Formula & Symmetry & System & observed & Method & Largest single-site spin moment (m$_{max}$) [μ_B] \\
\hline
CuGdO$_{2}$ & - & slab model of the (11-20) surface, slab thickness of about 7 Å, indexed in the ordered cell, Gd atoms nearest the surface replaced with La & - & DFT (PBEsol) & 6.817 \\
FePO4 & P-1 & - & FePO4 (Pnma): ordered moment = 4.15 μB (for Fe, at 2 K, by neutron diffraction, on a powder) & DFT (PBEsol) & 3.775 \\
CuMg$_{2}$As$_{2}$O$_{8}$(001) & P-1 & thickness t = 6.2 Å & - & DFT (r2SCAN) & 0.687 \\
ULi$_{3}$O$_{4}$(100) & I4/mmm & thickness t = 4.4 Å & - & PBEsol+U & 0.815 \\